DFT results

| formula | symmetry | case | functional | remark | result | experiment |
|---|---|---|---|---|---|---|
| Sc4Se3Te3 | C2 | - | PET-OMAD-S (machine-learned potential) | - | volume 25.3 Å³ per atom | - |
| TaW2Mo | P2/m | -1% uniaxial strain along [010] | PBEsol | - | volume 15.9 Å³ per atom | - |
| cubic TbYNi4 | F-43m | (001) in-plane biaxial strain of +2% | PBEsol | - | density of states within about 0.2 eV of the Fermi level 1.738 states/eV per atom; spin polarisation near the Fermi level -72.23 %; largest spin moment on one atom 5.778 μB; energy relative to the unstrained cell 5.655 meV/atom; mean in-plane stress, positive in tension 2.990 GPa | - |
| hexagonal MnTiN2 | P63/mmc | - | SevenNet-l3i5 (machine-learned potential) | not the ground state | volume 8.9 Å³ per atom | - |
| 1T-TiSSe | - | - | r2SCAN+D3(BJ) | - | density 4.308 g/cm³; mean distance to the nearest neighbour 2.457 Å; lattice constant a 3.466 Å; lattice constant c 5.886 Å; mean distance from the Ti site to its 6 nearest neighbours 2.481 Å | - |
| VSn2S6 | P-3m1 | -2% uniaxial strain along [11-20] | PBE+D3(BJ) | - | density of states within about 0.2 eV of the Fermi level 0.252 states/eV per atom; spin polarisation near the Fermi level 87.53 %; largest spin moment on one atom 1.146 μB; energy relative to the unstrained cell 3.001 meV/atom; uniaxial stress, positive in tension -2.436 GPa | - |
| rock-salt TaC | - | - | PBEsol | - | bulk modulus 345 GPa | bulk modulus = 344 GPa (room-temperature experiment of Brown et al. 1966) |
| monoclinic SnSiO4 | Pc | (001) biaxial strain, ε_∥ = +4.5%, ε_⊥ = 0 | r²SCAN | - | mean electron effective mass 0.60 electron masses | - |
| kesterite-type Cu2ZnSnS4 | - | +0.8% axial strain in the [001] direction | PBE | - | volume 20.5 Å³ per atom | unstrained Cu2ZnSnS4 (I-4): volume = 20.02 Å³/atom (293 K, diffraction) |
| tetragonal PbAl2HfO6 | P4/mmm | external pressure of 6 GPa | PBE | - | hole mass (harmonic mean over directions) 0.431 m_e | - |
| rhombohedral Ru2CoNi2Si10 | R3m | external pressure of 8 GPa | r²SCAN | - | lattice constant a 3.763 Å; lattice constant c 47.87 Å; density 5.595 g/cm³; mean distance to the nearest neighbour 2.292 Å; shortest distance from Co to its first shell of neighbours 2.228 Å; longest distance from Co to its first shell of neighbours 2.311 Å | - |
| tetragonal Hf2SnSiO8 | I-4m2 | (001) biaxial strain, ε_∥ = +2%, ε_⊥ = 0 | PBEsol | - | energy relative to the unstrained cell 12.16 meV/atom; mean in-plane stress, positive in tension 7.863 GPa | - |
| 2H-VSe2 | P63/mmc | - | TPSS | - | net magnetic moment 0.29 μB per atom | - |
| hexagonal CdTe | P63/mmc | - | r2SCAN+rVV10 | doubtful: it includes the strain energy of another functional's geometry | energy relative to the wurtzite structure 150.1 meV/atom | - |
| In4PSb3 | Cm | +1.6% biaxial strain in the (010) plane | PET-OMAD-S+D3(BJ) (machine-learned potential) | - | volume 31.5 Å³ per atom | - |
| rhombohedral LaYAlGaO6 | R3 | - | r²SCAN | doubtful: it includes the strain energy of another functional's geometry | formation energy -3.32 eV per atom | - |
| tetragonal CsNaPdI2Br4 | I-4m2 | external pressure of 1.5 GPa | r²SCAN | - | theoretical band gap 0.37 eV | - |
| monoclinic CoPt3Ni4Si8 | Pm | - | PBE | - | density of states within about 0.4 eV of the Fermi level 0.296 states/eV per atom | - |
| tetragonal Ca3ZrHf2O9 | P4/mmm | - | r²SCAN | doubtful: it includes the strain energy of another functional's geometry | formation energy -3.45 eV per atom | - |
| rock-salt SrSe | - | (001) biaxial strain, ε_∥ = +3%, ε_⊥ = 0 | WC | - | hole mass (harmonic mean over directions) 0.417 m_e | - |
| TaSe2 | P63/mmc | on the lattice of TaS2 | PBE+D3(BJ) | - | density of states within about 0.2 eV of the Fermi level 0.641 states/eV per atom | - |
| tetragonal KNbO3 | - | -0.75% axial strain in the [110] direction | PET-OMAD-S (machine-learned potential) | - | volume 12.8 Å³ per atom | unstrained KNbO3 (P4mm): volume = 12.98 Å³/atom (diffraction) |
| cubic double perovskite La2CoFeO6 | - | - | PET-OMat-S (machine-learned potential) | - | volume 11.6 Å³ per atom | - |
| tetragonal Ti2WMoAl12 | I4/mmm | - | EAM (force field) | doubtful: it relaxed to a cell whose proportions differ from the given one's by over 8% | bulk modulus 65 GPa | - |